DFT results

[PBE+U] ZrTiO4 (P21): calculated direct band gap = 2.671 eV; vs experiment: ZrTiO4 (alloy, Pbcn): band gap 3.65 eV (diffuse reflectance at room temperature)
[DFT-PBEsol] IrCoAl2 (Fm-3m), (110) surface, 4.1 Å film: surface energy = 2.4 J/m2
[DFT-PBE] In3Al2AsSb4 (Cm), neutral Sb-on-In antisite (site 3 of 3), 30-atom cell: mean outward relaxation of the nearest neighbours around the defect = 0.116 angstrom, largest atomic shift in the host crystal = 0.170 angstrom
[DFT (r2SCAN)] elemental bismuth-I (0001), 11.6 Å film: surface energy = 0.2 J/m2; vs experiment: Bi (phase not stated): mean surface energy 0.55 J/m² (523 K)